Simulation summary

According to PBEsol, Sr6N2PSb (P4/mmm) has a heat of formation of -0.92 eV/atom.
At the r2SCAN level, Nb2TiVO8 (Cm) shows a V/N of 12.7 Å3/atom.
At the LDA level, Nb4VN5 (R-3m) shows a cell parameter a of 3.039 Å, a lattice parameter c of 37.31 Å, a mass density of 8.225 g/cm³ and a mean nearest-neighbour distance of 2.141 Å.
According to PET-OMat-S+D3(BJ) (machine-learned potential), Mn3HgS3Se (Pm) (remark: without LO-TO splitting) has an ω_max(Γ) of 291 1/cm.
According to LDA, GeSiO4 (C2) (at 6 GPa) has a V/N of 12.2 Å3/atom.
Experimentally, Pr2CuO4 (I4/mmm) at ambient pressure has a volume of 13.69 Å³/atom (diffraction). At the PET-OMat-S (machine-learned potential) level, T′-Pr2CuO4 (I4/mmm) (at 7.5 GPa) shows a V/N of 13.5 Å3/atom.
At the HSE06@PBE level, a sheet of Bi3SbTe6 (uniaxial Δa/a_0 = +1%, with a the shortest lattice vector) shows an EA of 4.34 eV.
At the PBEsol level, RhNiAl2 (P4/mmm) (-1.2% biaxial strain parallel to (001)) shows a cell parameter a of 2.895 Å, a lattice parameter c of 5.908 Å, a mass density of 7.227 g/cm³, a mean nearest-neighbour distance of 2.507 Å, a shortest Al–X distance (X in the first shell) of 2.488 Å and a distance from Al to its farthest first-shell neighbor of 3.079 Å.
At the PBE level, PbSiGe2 (R3m) (-3% biaxial strain parallel to (11-20)) (remark: doubtful: the k-mesh, or the interpolation on it, may be too coarse) shows an electronic DOS in a window of about ±0.2 eV centered on the Fermi energy of 0.142 states/eV per atom and an average band velocity magnitude at E_F of 5.426 10⁵ m/s.
According to HSE06@PBE, CaSrF4 (R-3m) has a theoretical direct gap E_g,dir of 9.311 eV.
According to PBE, ScAlO3 (C2/m) (using the GaAlO3 cell parameters) has a mean nearest-neighbour distance of 1.888 Å and a mean distance between the scandium site and the 4 closest atoms of 1.949 Å.
According to PET-OMAD-S (machine-learned potential), Sr2AlSbO6 (Fm-3m) (at 20 GPa) has a V/N of 10.7 Å3/atom.